Calculated properties

tetragonal Ba$_2$ZnN$_2$ (I4/mmm, no. 139) by B3LYP -> calculated min. direct gap 1.97 eV, calculated band gap including spin-orbit coupling 1.81 eV, volumetric mass density 5.21 g/cm3, energy relative to competing phases -87 meV per atom
rhombohedral LaAlO$_3$ (R-3c, no. 167) by r²SCAN0 -> static dielectric constant 24.9; vs expt.: static permittivity 23 (perovskite)
corundum (Al$_2$O$_3$) by HSE06 -> atomic volume 8.5 A^3/atom; vs expt.: volume 8.48 Å³/atom (diffraction)
orthorhombic TiGaSi (Cmcm, no. 63) by PBEsol -> bulk elastic modulus 129 GPa
orthorhombic NaCu$_3$O$_2$ (Ibam, no. 72), (010)-oriented surface by r²SCAN+U (remark: may be polar) -> γ$_{surf}$ 1.81 J m-2
orthorhombic LiRhAl$_3$ (Cmcm, no. 63) by r²SCAN+rVV10, Reuss's bound at 300 K -> r2SCAN Reuss-averaged bulk modulus at 300 K 118.1 GPa
orthorhombic RbIn$_3$O$_5$ (Pnma, no. 62) by r2SCAN -> bulk elastic modulus 85 GPa
trigonal YMg$_2$Au$_3$ (P-3m1, no. 164), (0001)-oriented surface by r2SCAN -> γ$_{surf}$ 1.02 J m-2
InAsTe3 (P21/m) by HSE06, intrinsic part, bands filled at 300 K -> spin Hall conductivity σ$_{SH}$ from the HSE06 hybrid functional -3 ħ/e S/cm, HSE06 spin Hall conductivity with spin polarization parallel to the spin current 5 ħ/e S/cm
rhombohedral W$_6$Mo (R-3, no. 148) by r2SCAN -> atomic volume 15.8 A^3/atom
trigonal ordered Ga$_{0.875}$Al$_{0.125}$N (P3m1, no. 156) by HSE06 -> calculated band gap including spin-orbit coupling 3.48 eV, volumetric mass density 5.79 g/cm3, energy relative to competing phases 2 meV per atom
monoclinic LiV$_2$F$_7$ (C2/c, no. 15) by HSE06 -> calculated min. direct gap 3.32 eV
rhombohedral MgCoF$_6$ (R-3, no. 148) by r²SCAN+U -> thermal-conductivity-weighted median phonon mean free path Λ$_{50}$ at 300 K (Boltzmann transport, r2SCAN with Hubbard U) 34.7 nm, four-phonon scattering fraction for heat-carrying modes at 300 K from the Boltzmann transport equation with r2SCAN+U 11.2 %
Pt4Cu3Ge (I4/mmm) by r2SCAN -> magnetic moment per atom 0.00 Bohr magnetons per atom
MgHgO2 (R-3m), temperature: 300 by HSE06 -> BTE-calculated κ$_{latt}$ in the direction of easiest heat flow at 300 K (DFT-HSE06) 25.85 W/(m·K), directionally averaged lattice thermal conductivity κ$_L$ of the isotopically pure crystal at 300 K from the HSE06 phonon BTE 17.94 W/(m·K), relative weight of the four-phonon channel in the scattering of phonons that carry heat, from HSE06-based Boltzmann transport at 300 K 7.5 %, phonon mean-free-path at a normalised accumulated thermal conductivity of 0.5 at 300 K (Peierls–Boltzmann equation, HSE06) 37.2 nm, lattice thermal conductivity along the a axis at 300 K from the Boltzmann transport equation with HSE06 13.52 W/(m·K), lattice thermal conductivity along the b axis at 300 K from the Boltzmann transport equation with HSE06 13.52 W/(m·K)
GdAlO$_3$ perovskite (Pnma, no. 62), (001)-oriented surface by r2SCAN -> γ$_{surf}$ 1.75 J m-2